Calculated properties

YCo2Ge2 in I4/mmm | DFT-LDA | V/N 15.0 Å³/atom
BaIr2Pd in R3m | HISS | V/N 22.8 Å³/atom
Au2CrO2 in P-3m1 | HISS | V/N 13.1 Å³/atom
InAlSSe in Pm | HSE06+D3(BJ) | V/N 24.5 Å³/atom
Ru2AgCu3 in Amm2, #38, 1.5 GPa | hybrid DFT (HSE06) | V/N 13.4 Å³/atom
In5Ga2N7 in R3m, #160 | DFT (PBEsol) | V/N 14.3 Å³/atom
Ca6InGaO2 in Fm-3m, #225, 2 GPa | r2SCAN+SOC | V/N 21.6 Å³/atom
Nb2Ru in I4/mcm, #140 | hybrid DFT (HSE06) | V/N 17.0 Å³/atom
Ga3PO7 in R3m, #160 | DFT (r2SCAN) | V/N 11.0 Å³/atom [experiment: volume = 10.98 Å³/atom (293 K, diffraction)]
CuNbF6 in Fm-3m, #225 | LAK | V/N 16.9 Å³/atom
W6MoSn in Pm-3 | optB88-vdW | V/N 16.6 Å³/atom
Sr2NbO4 in I4/mmm, #139, 20 GPa | TM | V/N 13.1 Å³/atom
Co2NiGa3 in P4/mmm | hybrid DFT (HSE06) | V/N 11.6 Å³/atom
cubic BAs in F-43m, +1.5% uniaxial strain along [001] | HISS | V/N 13.5 Å³/atom [experiment: unstrained BAs (F-43m): volume = 13.63 Å³/atom (diffraction)]
K2ScSbTe3S in Pm, #6, [001] axis strained uniaxially by +1.2% | MACE-MPA-0 (machine-learned potential) | V/N 32.5 Å³/atom
CdAg3 in P-6m2, #187 | DFT (r2SCAN) | V/N 18.1 Å³/atom
Si2GeC in Cm, #8 | PET-OMat-S (machine-learned potential) | V/N 15.2 Å³/atom
Pb3MgSe2Te2 in R3m, #160 | hybrid DFT (HSE06) | V/N 29.7 Å³/atom
ordered Si0.25Ge0.75 in R3m, #160, +3% isotropic strain within the (0001) plane | r2SCAN50 | V/N 22.5 Å³/atom
Lu2CuO4 in Cmce, #64 | DFT (r2SCAN) | V/N 11.7 Å³/atom
HfPt6Si4 in P-6m2, #187 | PET-OMat-S (machine-learned potential) | V/N 15.6 Å³/atom
LaAgMo2O8 in I-4 | r2SCAN+rVV10 | V/N 13.7 Å³/atom
α-KHF2 | PET-MAD-S 1.6 (machine-learned potential) | V/N 13.3 Å³/atom [experiment: volume = 13.68 Å³/atom (diffraction)]
GaBiTeSe in Cm, #8 | DFT (r2SCAN) | V/N 29.1 Å³/atom